crystal, symmetry, case, method, remark, result, experimental value
CoNiIr3In2, "P1, #1", -, DFT (r2SCAN), -, ΔEf -0.1 eV per atom, -
LaFe5P3, "P4mm, #99", -, "r2SCAN+DMFT at 600 K with a fixed double counting, paramagnetic", -, paramagnetic DMFT band gap 0.0 eV; largest equal-time local moment along one axis in DMFT 2.43 μ_B; largest long-lived local moment of the paramagnet along a single axis from dynamical mean-field theory 2.08 μ_B, -
CuMgZnInSe4, I-4, (121) surface, r2SCAN+rVV10, -, specific surface energy 0.7 J/m^2, -
ZnAl2Se4, "Imma, #74", -, DFT (r2SCAN), -, calculated E_gap 0.2 eV, "ZnAl2Se4 (I-4): band gap 3.52 eV (at 13 K, by optical spectroscopy, on a single crystal)"
Ba2NiAs2, Ccce, -, DFT (r2SCAN), -, D(EF) 0.30 per eV per atom, -
AgFeF5, "C2/c, #15", -, "HSE06 fit to orders, Monte Carlo", "classical, and 601 K with the quantum factor", Néel point from a fit to magnetic orders with the HSE06 hybrid functional 310 K, -
RuWO5, P-1, -, r2SCAN+rVV10, -, largest site-resolved magnetic moment 0.98 μ_B; Js 0.00 T; magnitude of the spin polarisation of the Fermi-level density of states 0.00 %; magnetic energy difference ΔE = E_other − EFM (lowest-energy other order) -17 meV per magnetic atom, -
IrBiSb, "P21/c, #14", -, DFT (r2SCAN), -, bulk modulus B 115 GPa, -